Simulation summary

We ran GGA-PBEsol on Cd₂SrSb₂ (No. 164) and found that its cell volume per atom is 29.7 Å³/atom. When it is measured, the volume is 30.04 Å³/atom (diffraction).
When SnCdPbTe₃ (No. 8) (+1.5% [100] uniaxial strain) is calculated with GGA-PBEsol, the strain energy is 1.631 meV/atom and the uniaxial stress (tension positive) is 1.175 GPa.
We ran SCAN on In₆P₂As₃Sb (No. 156) (remark: doubtful: it includes the strain energy of another functional's geometry) and found that its enthalpy of formation is -0.08 eV per atom.
We ran rev-vdW-DF2 on ordered MoSe₀.₅Te₁.₅ (No. 156) (ε_biax = +1% in the (0001) plane) and found that its cell volume per atom is 24.6 Å³/atom.
When WSeTe (No. 187) is calculated with HSE06@PBE, the calculated minimum direct energy gap is 1.069 eV.
We ran DFT-LDA on B2 GaRu and found that its DOS within ~0.2 eV of EF is 0.840 states/eV per atom and its average Fermi velocity is 5.106 10⁵ m/s.
When Sn₂Ag₃Pd₃ (No. 166) is calculated with GGA-PBEsol, the DOS within ~0.2 eV of EF is 0.357 states/eV per atom.
When Ga₃PAs₂ (No. 156) (ε_biax = +1.5% in the (0001) plane) is calculated with GGA-PBE (remark: without LO-TO splitting), the top zone-centre optical mode is 338 1/cm.